crystal  symmetry  case  theory  result  experiment
Sb2GaP2As  Immm  10 GPa  r2SCAN  lattice constant a 3.764 Å; lattice constant b 5.325 Å; lattice constant c 11.36 Å; density 6.567 g/cm³; mean distance to the nearest neighbour 2.622 Å; mean distance from the Sb site to its 6 nearest neighbours 2.703 Å  -
Li6UO6  R-3m  +3% uniaxial strain along [1-100]  r2SCAN  lattice constant a 8.531 Å; lattice constant c 7.321 Å; density 4.146 g/cm³; mean distance to the nearest neighbour 1.955 Å; shortest distance from U to its first shell of neighbours 2.091 Å; longest distance from U to its first shell of neighbours 2.108 Å  unstrained Li6UO6 (R-3m): a = 8.338, c = 7.352 Å (diffraction)